According to PET-OMat-S+D3(BJ) (machine-learned potential), ZrS3 (P21/m) (+1.5% uniaxial strain along [010]) (remark: without LO-TO splitting) has a highest zone-center phonon of 518 cm⁻¹. In experiments on unstrained ZrS3 (P21/m), the highest zone-centre phonon is 530 cm⁻¹ (298 K, Ag mode, Raman). At the DFT-HSE06 level, Mg$_{5}$ZnO$_{6}$ (P-6m2) (+1% biaxial strain parallel to (11-20)) shows a computed smallest direct gap of 4.528 eV. According to DFT-HSE06, HgSnS$_{2}$ (P6$_{3}$mc) has a computed smallest direct gap of 1.669 eV. According to PET-MAD-S 1.6 (machine-learned potential), TiGe$_{3}$O$_{8}$ (P2/m) has a volume of 10 Å³ per atom. At the HSE12+SOC level, Sr$_{3}$MgN (Pm-3m) shows a volume of 31 Å³ per atom. At the DFT-PBEsol level, Ge$_{4}$S$_{7}$Te (R3m) shows a formation energy of -0.2 eV per atom. At the r2SCAN+D3(BJ)-ATM level, Mg2WO5 (Cmcm) shows a lowest optical phonon at the zone centre (negative if imaginary) of 22.42 cm⁻¹, a mean electronic relative permittivity of 3.857 and a long-wavelength refractive index (mean over directions) of 1.964. According to DFT-PBEsol, ZnGa2O4 (Imma) has a volume of 10 Å³ per atom. According to DFT-PBEsol, Ag$_{2}$HgGeSe$_{3}$Te (Cm) (under an applied pressure of 3 GPa) (remark: without LO-TO splitting) has a highest zone-center phonon of 286 cm⁻¹. According to DFT-PBEsol, Ba4Y3BiO10 (P1) has an electron effective mass of 0.99 electron masses. According to DFT-PBEsol, InGa4AsP4 (R3m) has a lowest optical phonon at the zone centre (negative if imaginary) of 46.10 cm⁻¹, a mean lattice thermal conductivity at 300 K of 28.40 W/(m K), a lattice thermal conductivity across the c axis at 300 K of 32.86 W/(m K) and a mean lattice thermal conductivity at 300 K with a single isotope of each element of 29.28 W/(m K). According to r2SCAN+rVV10, BN (P-6m2) (under an applied pressure of 3 GPa) has a computed smallest direct gap of 4.997 eV. Experiment gives BN (hexagonal (layered), P63/mmc) a smallest direct gap of 6.42 eV (film, 300 K, photocurrent excitation spectroscopy).